Computed values

Crystal & Symmetry & System & Theory & Remark & Result & experimental value \\
\hline
CsBSe3 & P21/c & - & PBE & - & lattice parameter a 7.781 Å; b lattice parameter 13.07 Å; cell parameter along the c axis 6.288 Å; theoretical density 4.087 g/cm^3; ⟨d$_{NN}$⟩ 2.396 Å; lattice parameter β (conventional cell) 104.7 degrees & a = 7.57, b = 12.791, c = 6.171 Å (X-ray diffraction, on the paper's own axes) \\
ZnSiBi2 & R3m & (11-20) surface, 6.8 Å film & PBE & - & work function Φ 4.41 eV & - \\
vacancy-ordered double perovskite Rb$_{2}$SnCl$_{6}$ & Fm$\bar{3}$m, No. 225 & V$_\text{Rb}^{0}$ defect, supercell size: 36 atoms & PBEsol & - & total magnetic moment per cell 0.991 μB; maximum spin magnetic moment on a single atom 0.034 μB & - \\
hexagonal close-packed Al (10$\bar{1}$0) surface & - & 12.4 Å thick film & revPBE & - & surface formation energy 0.79 J/m2 & Al (fcc, Fm-3m): mean surface energy = 1.14 J/m² \\
Li4H3O3Br & P21/m & - & r²SCAN+D3(BJ) & - & CBM effective mass 0.54 m₀ & - \\
ordered NiSi$_{0.5}$Ge$_{0.5}$ (010) surface & Pmc2$_{1}$, No. 26 & 16.9 Å thick film & PBE & - & work function Φ 4.07 eV & - \\
beta-Si$_{3}$N$_{4}$ (0001) surface & - & 5.8 Å thick film & PBE & doubtful: it includes the strain energy of another functional's geometry & surface formation energy 2.57 J/m2 & Si3N4 (phase not stated): mean surface energy = 1.8 J/m² (clean powder) \\
ordered Ge$_{1.5}$Si$_{1.5}$N$_{4}$ & Cc, No. 9 & V$_\text{N}^{0}$ defect (site 8 of 8), 28-site supercell, all Δμ = 0 relative to the elemental phases & PET-OMat-S (machine-learned potential) & - & defect formation energy 4.21 eV & - \\
Mg$_{2}$CaCl$_{6}$ & - & 2D slab & PBE & - & E$_{vac}$ − E$_{CBM}$ 2.80 eV & - \\
Y$_{3}$FeCu & P6$_{3}$/m, No. 176 & - & PBEsol & - & calculated bandgap 0.00 eV & - \\
Mg$_{2}$ZnS$_{3}$ (11$\bar{2}$0) surface & P$\bar{3}$m1, No. 164 & 9.1 Å thick film & HSE06@PBE & - & E$_{vac}$ − E$_{CBM}$ 3.65 eV & - \\
ordered HfSn$_{0.25}$Ge$_{0.25}$Si$_{0.5}$O$_{4}$ & P$\bar{4}$m2, No. 115 & - & MACE-MPA-0 (machine-learned potential) & - & Voigt–Reuss–Hill shear modulus 73.38 GPa; Hill Young's modulus E$_{H}$ 196.4 GPa; Γ-point frequency of the computational cell's topmost phonon branch 983.0 cm^-1; mixing energy relative to Hf$_{2}$SnSiO$_{8}$ and Hf$_{2}$GeSiO$_{8}$ in the I$\bar{4}$m2 structure 1.282 meV/atom; Poisson's ratio (Voigt–Reuss–Hill average) 0.338; aggregate compressional wave velocity V$_{P}$ 6.502 km/s & - \\